DFT results

formula, symmetry, system, functional, remark, result, measured
LuPtP, P-6m2, -, r²SCAN, -, D_calc 12.22 g/cm3; signed distance to the hull of all other phases (positive above) -23 meV per atom; cohesive energy 5.88 eV per atom; DOS at the Fermi level 0.32 per eV per atom, -
MgCd2ZnTe4, I-4, -, HSE06+D3, -, magnetic moment 0.00 μB per atom, -
barium hexafluorotitanate, R-3m, -, HSE, -, magnetic moment 0.00 μB per atom, -
Ti3GaC2 MAX phase, -, (10-10) slab, r²SCAN, -, specific surface energy 2.10 J m⁻², -
Zr3InC, Pm-3m, -, r²SCAN, -, formation energy per atom -0.65 eV per atom, -
MgIn2N2, R-3m, interstitial Ni, "the study of a defect (r2SCAN, against HSE06's band edges)", -, defect formation energy at mid-gap under the most favorable growth conditions 2.16 eV; interstitial formation energy at mid-gap (elemental reference) 1.55 eV, -
molybdenum tetraphosphide, C2/c, -, GGA-PBEsol, -, Wulff-shape surface energy Σγ_hkl A_hkl/ΣA_hkl 1.23 J m⁻²; area fraction of the dominant facet family in the Wulff shape 37 %; flatness of the minimum-surface-energy crystal shape 1.005; equilibrium crystal shape (ECS) elongation 1.15; degree of sphericity of the equilibrium crystal habit 0.91; 5 nm particle formation energy -0.258 eV per atom, -
monoclinic lanthanum tantalate, P21/c, -, r²SCAN, -, B0 140 GPa, -
Gd12BiTa3O28, C2/m, -, r²SCAN, -, D_calc 8.46 g/cm3; signed distance to the hull of all other phases (positive above) 19 meV per atom; cohesive energy 6.93 eV per atom, -
Ga5As3Te3, Pmm2, (010) surface, "learned potential, on a structure that it relaxed and DFT didn't", -, sulfur adsorption energy predicted by a machine-learning interatomic potential on a structure optimised by the potential rather than by DFT -0.81 eV, -
Ba6ScCr(BO3)6, R-3, -, HSE, the magnetic order is undecided, magnetic moment 0.09 μB per atom, -
ordered ScSe0.75S0.25, Pm-3m, (100) slab, r2SCAN+rVV10, -, specific surface energy 0.62 J m⁻², -
Na2ZnSnO4, P2/m, (111) slab, r2SCAN+rVV10, -, specific surface energy 0.90 J m⁻², -
Ni8Ir, I4/mmm, -, r²SCAN, -, magnetic moment 0.80 μB per atom, -
Ca2PbGe2, P4/mbm, (201) slab, r²SCAN, -, specific surface energy 0.62 J m⁻², -
Cd7Al8SnSb8Te8, P1, (110) slab, r²SCAN, -, specific surface energy 0.44 J m⁻², -
ZnGaPS, Pmm2, -, derived from a search for surface states (r2SCAN+rVV10), -, semilocal Eg(surface)/Eg(bulk) 100 %, -
eulytite-type bismuth germanate, -, -, r2SCANh, -, calculated Eg (direct) 5.00 eV; calculated electronic band gap Eg with SOC included 4.50 eV; D_calc 7.09 g/cm3; signed distance to the hull of all other phases (positive above) -29 meV per atom, "band gap 4.1 eV (eulytite, 298 K, approximate), band gap 4.1 eV (eulytite, 298 K, approximate value), density 7.13 g/cm³ (298 K)"
HfTeSe4, P2/m, -, r2SCAN+rVV10, -, B0 32 GPa, -
Na4MgGe2Se6, C2, -, r²SCAN, -, magnetic moment 0.00 μB per atom, -
BiAl53N54, R3, -, r²SCAN, -, D_calc 3.49 g/cm3; signed distance to the hull of all other phases (positive above) 41 meV per atom; cohesive energy 5.74 eV per atom, -
Th3P4-type Th3As4, -, start: HSE06, GW (G0W0@HSE06), -, calculated Eg 0.59 eV, band gap 0.43 eV (experimental value quoted from the Gmelin handbook)
ThNi5Si3, Cmcm, -, r²SCAN, -, D_calc 8.20 g/cm3; signed distance to the hull of all other phases (positive above) 1 meV per atom; cohesive energy 5.49 eV per atom; DOS at the Fermi level 0.67 per eV per atom, -
HfZr5C5, C2/m, no spin, r²SCAN, -, volume per atom 14.2 Å^3/atom, -
Fe7Ni5, Cmmm, Al_i defect, r²SCAN, "with one Fe atom pushed out of its site, with the framework broken", binding energy of a single interstitial Al atom -2.52 eV, -
PtSe, P42/mmc, -, HSE, -, calculated Eg 0.93 eV, -
A15 Mo3Sn, -, -, r²SCAN, -, lowest energy change on exchanging the positions of two dissimilar atoms 2.58 eV, -
Y4N2Te2S, C2/m, -, r2SCAN+rVV10, -, D_calc 5.17 g/cm3; signed distance to the hull of all other phases (positive above) 1 meV per atom; cohesive energy 5.88 eV per atom, -
Zn2TaN3, Cmc21, -, r²SCAN, -, ε∞ (r2SCAN) 6.35, -
Na3Pd, Fm-3m, (100) slab, r²SCAN, perhaps lowered by a distortion, specific surface energy 0.30 J m⁻², -
Y3GaN2, P63/mmc, -, "r2SCAN, harmonic", -, "lowest optical phonon frequency ω_opt(Γ) in r2SCAN (< 0 if imaginary) 48 cm-1; r2SCAN maximum zone-center phonon frequency without the nonanalytic correction 488 cm-1; lowest wavenumber of the cell-doubling phonons calculated with r2SCAN (negative if imaginary) -60 cm-1; r2SCAN imaginary soft-mode frequency (most negative value, 0 if none) -60 cm-1; highest r2SCAN phonon frequency 493 cm-1", -
Sr7Pd24ZrO32, Im-3, -, r²SCAN, -, magnetic moment 0.00 μB per atom, -